| crystal | space group | case | experiment | theory | result |
|---|---|---|---|---|---|
| lithium selenogallate (LiGaSe<sub>2</sub>) | P3m1 | - | LiGaSe2 (Pna21): volume = 22.98 Å³/atom (diffraction) | r²SCAN | mean atomic volume 23.3 Å³/atom |
| In<sub>3</sub>Al<sub>2</sub>Sb<sub>2</sub>As<sub>3</sub> | R3m | uniaxially strained by +1% along [1-100] | - | PBEsol | energy difference ΔE with respect to the unstrained lattice 0.356 meV atom⁻¹; uniaxial stress σ (positive in tension) 0.559 GPa |
| TiSnS3Se | Cm | - | - | rVV10 | mean density of states in a window of roughly ±0.2 eV centred on E<sub>F</sub> 0.214 states/eV per atom |
| hawleyite (cadmium(II) sulfide) | - | (110) biaxial strain, ε<sub>∥</sub> = +1%, ε<sub>⊥</sub> = 0 | unstrained CdS (zincblende, F-43m): band gap = 2.4 eV (300 K, direct) | HSE06 | calculated band gap E<sub>g</sub> 1.82 eV |
| NiAs-type PtSn | P63/mmc | +0.75% biaxial strain in the (0001) plane | unstrained PtSn (P63/mmc): volume = 19.91 Å³/atom (diffraction) | HSE06 | mean atomic volume 20.4 Å³/atom |
| ZrCoZn | Cmcm | uniaxially strained by -1.6% along [001] | - | MACE-MPA-0 (machine-learned potential) | lowest optical-branch frequency at the BZ center (negative for an imaginary mode) 115.5 1/cm |
| tristrontium diphosphide (Sr<sub>3</sub>P<sub>2</sub>) | P-3m1 | - | Sr3P2 (phase not stated): formation enthalpy = -152 kcal/mol (298 K) | PBEsol | ΔE<sub>f</sub> -1.05 eV atom⁻¹ |
| Mg<sub>3</sub>Cd<sub>3</sub>SeTe<sub>5</sub> | P3m1 | - | - | PBEsol | mean atomic volume 32.6 Å³/atom |